Calculated properties

## Mo₂S₃Te (P3m1, no. 156)
PBE+D3(BJ) results
lattice parameter along the a axis: 3.231 Å
cell parameter along the c axis: 12.47 Å
mass density: 6.125 g cm⁻³
mean nearest-neighbour (NN) spacing: 2.458 Å

## Ta₃Hf₂C₅ (R-3m, no. 166)
PET-MAD-S 1.6 (machine-learned potential) results
elastic constant C44: 200.8 GPa
Poisson's ratio (Voigt–Reuss–Hill average): 0.239
aggregate compressional wave velocity VP: 5.746 km s⁻¹
transverse acoustic velocity vT in polycrystalline form: 3.365 km s⁻¹
Debye temperature derived from elastic moduli: 490.4 K

## VNbCrN₃ (P-6, no. 174)
DFT-PBEsol results
magnetic moment per atom: 0.22 μB per atom

## wurtzite indium monoantimonide, +1.6% uniaxial strain along [1-100], other dimensions held
SevenNet-0 (machine-learned potential) results
E_strained − E_unstrained: 1.578 meV per atom
uniaxial stress (tension positive): 0.851 GPa

## Al2Se3 (R3), +1.5% biaxial strain in the (0001) plane
PBE+D4 results
average electron effective mass: 0.18 m_0

## fluorite-type scandium(II) hydride (Fm-3m, no. 225), +2% biaxial strain in the (001) plane
DFT-PBEsol results
average volume per atom: 9.0 A^3/atom
experimental value: unstrained ScH2 (Fm-3m): volume 9.12 Å³/atom (diffraction)

## BeBrCl (Pbam, no. 55)
DFT (LDA) results
average electron effective mass: 0.53 m_0

## K2Pb2PSb (P3m1)
DFT-PBE results
elastic constant C13: 12.42 GPa
elastic constant C33: 24.53 GPa
elastic constant C44: 10.77 GPa
Poisson's ratio (Voigt–Reuss–Hill average): 0.260
aggregate compressional wave velocity VP: 2.606 km s⁻¹
transverse acoustic velocity vT in polycrystalline form: 1.485 km s⁻¹

## Cd₄Te₃S (Cm, no. 8)
PET-OMat-S+D3(BJ) (machine-learned potential) results
average volume per atom: 32.1 A^3/atom

## GaBAsSb (R3m, no. 160)
SevenNet-l3i5 (machine-learned potential) results
GH: 28.88 GPa
Hill Young's modulus EH: 75.91 GPa
elastic constant C11: 107.1 GPa
elastic constant C12: 42.61 GPa
elastic constant C13: 46.66 GPa
elastic constant C33: 130.5 GPa

## WMoSe₄ (P-3m1, no. 164), +2.4% uniaxial strain along [11-20]
HSE06@PBE results
calculated band-gap energy: 1.17 eV
experimental value: Mo0.5W0.5Se2 (monolayer, P63/mmc): optical gap 1.63 eV (monolayer, 12 K, photoluminescence)

## SnGe4Te5 (Cm), +1.2% uniaxial strain along [100]
DFT-PBEsol results
distance from tellurium to the furthest atom in its first coordination sphere: 3.241 Å
mean transverse normal strain: -0.249 %

## Pb₂CdAg₅ (Pmm2, no. 25), on the lattice of Ag5CdSn2
DFT-PBEsol results
mean nearest-neighbour (NN) spacing: 2.880 Å
average Pb-site bond length (12 nearest neighbors): 3.005 Å

## AlBAs₂ (C2/m, no. 12)
PET-OMAD-S (machine-learned potential) results
remark: doubtful: it includes the strain energy of another functional's geometry
formation enthalpy: 0.03 eV/atom

## ZnMgO₂ (P-6m2, no. 187), +0.8% uniaxial strain along [0001]
PET-OMAD-S (machine-learned potential) results
remark: without LO-TO splitting
ω_max(Γ): 512 1/cm

## MoW₂HfN₄ (P-6m2, no. 187), +1% uniaxial strain along [0001]
SevenNet-l3i5 (machine-learned potential) results
average volume per atom: 10.7 A^3/atom

## SnZn₂Hg (F-43m, no. 216), at 4 GPa
DFT-PBEsol results
remark: doubtful
N(E) within ~0.2 eV of EF: 0.355 states/eV per atom

## RuNaO₂ (R-3m, no. 166), -4.5% uniaxial strain along [0001], other dimensions held
DFT-PBE results
calculated band-gap energy: 0.00 eV

## mercury monoxide (HgO) (P6₃mc, no. 186)
DFT-PBE results
lowest optical phonon frequency at Γ (imaginary shown as negative): 28.92 1/cm

## Bi₂Mg₃S₂Cl₈ (C2/m, no. 12)
PET-OMAD-S+D3(BJ) (machine-learned potential) results
average volume per atom: 23.0 A^3/atom

## C14 Os₂Sc, +1.5% uniaxial strain along [1-100], other dimensions held
DFT (r2SCAN) results
mean nearest-neighbour (NN) spacing: 2.696 Å
shortest bond length from Os to its first coordination sphere: 2.486 Å
distance from osmium to the furthest atom in its first coordination sphere: 3.092 Å

## zinc silicon nitride (ZnSiN₂) (R-3m, no. 166)
DFT-PBEsol results
average volume per atom: 8.6 A^3/atom

## Cr₂PbSiO₆ (P4mm, no. 99), on the lattice of PbCr2GeO6
DFT (LDA) results
magnetic moment per atom: 0.40 μB per atom

## magnesium germanium nitride (MgGeN₂) (P3m1, no. 156)
DFT (r2SCAN) results
average electron effective mass: 0.16 m_0